LDA predicts that Ga3AlN2AsP (Cm, monoclinic) has a theoretical density of 5.008 g/cm3, an average nearest-neighbour interatomic distance of 2.069 Å, a lattice constant a of 7.051 Å, a unit-cell parameter b of 7.017 Å, a c-axis length of 4.961 Å and an interaxial angle β in the conventional cell of 90.07 degrees.

r²SCAN predicts that ordered Sn0.25Si0.625Ge0.125 (P3m1, trigonal) has a theoretical density of 3.921 g/cm3, an average nearest-neighbour interatomic distance of 2.450 Å, a lattice constant a of 4.057 Å, a c-axis length of 13.38 Å, a Ge–neighbour distance averaged over the 4 closest atoms of 2.448 Å and a Si–neighbour distance averaged over the 4 closest atoms of 2.482 Å.

GGA-PBEsol gives ordered LiGaSi0.25Ge0.75 (P-43m, cubic) a theoretical density of 4.373 g/cm3, an average nearest-neighbour interatomic distance of 2.566 Å, a lattice constant a of 5.942 Å, a Si–neighbour distance averaged over the 4 closest atoms of 2.552 Å and a Ge–neighbour distance averaged over the 4 closest atoms of 2.580 Å.

GGA-PBEsol gives Pa2SO3 (Pn-3m) a theoretical density of 9.770 g/cm3, an average nearest-neighbour interatomic distance of 2.464 Å, a lattice constant a of 5.691 Å, an O–neighbour distance averaged over the 4 closest atoms of 2.464 Å and a S–neighbour distance averaged over the 4 closest atoms of 2.464 Å.

GGA-PBEsol gives Li3AsO4 (Pmn21, orthorhombic) a theoretical density of 3.158 g/cm3, an average nearest-neighbour interatomic distance of 1.803 Å, a lattice constant a of 6.277 Å, a unit-cell parameter b of 5.393 Å, a c-axis length of 4.963 Å and an As–neighbour distance averaged over the 4 closest atoms of 1.716 Å. Experiment gives it a density of 3.07 g/cm³ (orthorhombic, 288 K) and a = 6.276 Å (powder X-ray diffraction, on the paper's own axes).

LDA gives Li3PSe3S (Cm, monoclinic) a theoretical density of 3.237 g/cm3, an average nearest-neighbour interatomic distance of 2.231 Å, a lattice constant a of 8.099 Å, a unit-cell parameter b of 8.143 Å, a c-axis length of 6.382 Å and an interaxial angle β in the conventional cell of 128.6 degrees.

GGA-PBE predicts that barium titanium vanadium oxide (Ba2TiVO6) (P4/mmm, tetragonal) has a theoretical density of 6.135 g/cm3, an average nearest-neighbour interatomic distance of 2.148 Å, a lattice constant a of 5.650 Å, a c-axis length of 3.980 Å and a Ba–neighbour distance averaged over the 12 closest atoms of 2.822 Å.

GGA-PBEsol gives ordered Al0.25In0.75Sb (P-43m, cubic) a theoretical density of 5.371 g/cm3, an average nearest-neighbour interatomic distance of 2.738 Å, a lattice constant a of 6.426 Å, an Al–neighbour distance averaged over the 4 closest atoms of 2.692 Å and an In–neighbour distance averaged over the 4 closest atoms of 2.814 Å.

GGA-PBEsol gives NaBaPbReO6 (F-43m, cubic) a theoretical density of 7.806 g/cm3, an average nearest-neighbour interatomic distance of 2.123 Å, a lattice constant a of 8.207 Å, a Ba–neighbour distance averaged over the 12 closest atoms of 2.907 Å and a Pb–neighbour distance averaged over the 12 closest atoms of 2.907 Å.

r²SCAN predicts that MnSeO4 (Cmcm, orthorhombic) has a theoretical density of 4.169 g/cm3, an average nearest-neighbour interatomic distance of 1.727 Å, a lattice constant a of 5.574 Å, a unit-cell parameter b of 8.351 Å, a c-axis length of 6.774 Å and a Se–neighbour distance averaged over the 4 closest atoms of 1.659 Å. Experiment gives it a density of 4.311 g/cm³ (α, NiSO4 type, X-ray density).

r²SCAN gives Si2SbAs3O14 (P3, trigonal) a theoretical density of 3.903 g/cm3, an average nearest-neighbour interatomic distance of 1.716 Å, a lattice constant a of 4.897 Å, a c-axis length of 12.84 Å, a Sb–neighbour distance averaged over the 4 closest atoms of 1.864 Å and an As–neighbour distance averaged over the 4 closest atoms of 1.690 Å.

r²SCAN predicts that ordered Ga0.2Al0.4In0.4Sb (Cm, monoclinic) has a theoretical density of 5.069 g/cm3, an average nearest-neighbour interatomic distance of 2.701 Å, a lattice constant a of 23.21 Å, a unit-cell parameter b of 4.468 Å, a c-axis length of 6.319 Å and an interaxial angle β in the conventional cell of 105.8 degrees.